- stannite-type Cu<sub>2</sub>CdGeTe<sub>4</sub>, at 0.5 GPa: r2SCAN0 (remark: doubtful) computed E<sub>g</sub> (direct) 1.472 eV
- CsBi<sub>2</sub>F<sub>7</sub> [Cmmm], +0.75% uniaxial strain along [001]: DD-RSH-CAM computed E<sub>g</sub> (direct) 7.171 eV
- wurtzite-derived Mg<sub>2</sub>SbN<sub>3</sub>, -0.8% uniaxial strain along [001]: r2SCANh computed E<sub>g</sub> (direct) 2.639 eV
- BaPbW<sub>2</sub>O<sub>8</sub> [I-4m2]: HSE06 computed E<sub>g</sub> (direct) 5.952 eV
- 2H-WSe2 [P63/mmc], at 1.5 GPa: HSE06+D3(BJ) computed E<sub>g</sub> (direct) 1.977 eV [measured: WSe2 (P63/mmc) at ambient pressure: smallest direct gap 1.62 eV (spectroscopic ellipsometry)]
- Li<sub>2</sub>PtO<sub>3</sub> [C2/m], +0.75% uniaxial strain along [100]: HLE16 computed E<sub>g</sub> (direct) 2.099 eV [measured: unstrained Li2PtO3 (C2/m): band gap 2.3 eV (UV-visible reflectance)]
- delafossite AgInO<sub>2</sub> [R-3m], -1.6% biaxial strain in the (11-20) plane: M08-SO computed E<sub>g</sub> (direct) 5.585 eV [measured: unstrained AgInO2 (3-layer polytype, R-3m): smallest direct gap 3.0 eV (powder, diffuse reflectance)]
- Be<sub>4</sub>CdTe<sub>5</sub> [I-4m2], -1.6% uniaxial strain along [001]: HISS computed E<sub>g</sub> (direct) 2.660 eV, E<sub>strain</sub> 1.436 meV/atom, uniaxial stress (+ tensile, − compressive) -1.156 GPa
- Sc<sub>6</sub>AlN<sub>7</sub> [Immm], -0.8% biaxial strain in the (001) plane: HSE12s computed E<sub>g</sub> (direct) 1.570 eV, E<sub>strain</sub> 2.367 meV/atom, avg. in-plane stress (+ = tension) -4.422 GPa
- InAl6Sb7 [R3m]: HSE06 computed E<sub>g</sub> (direct) 1.510 eV
- Mg3ZnTe4 [P-43m], +3% biaxial strain in the (111) plane: MS1 computed E<sub>g</sub> (direct) 2.034 eV
- Ga<sub>4</sub>AlP<sub>3</sub>Sb<sub>2</sub> [R3m]: HSE06 computed E<sub>g</sub> (direct) 0.361 eV, hole eff. mass (directional harmonic avg.) 0.183 m_e
- MgHgSe<sub>2</sub> [P3m1], on the lattice of MgHgS2: DD-RSH-CAM computed E<sub>g</sub> (direct) 1.696 eV
- Mg<sub>4</sub>Zn<sub>3</sub>O<sub>7</sub> [I4/mmm], -3% biaxial strain in the (001) plane: revPBE0 computed E<sub>g</sub> (direct) 5.396 eV
- Lu<sub>2</sub>S<sub>2</sub>Te [Immm], on the lattice of Sc2S2Te: HSE06 computed E<sub>g</sub> (direct) 2.418 eV
- Mg<sub>3</sub>Te<sub>2</sub>S [Cc], -1.5% biaxial strain in the (001) plane: M05-2X computed E<sub>g</sub> (direct) 5.317 eV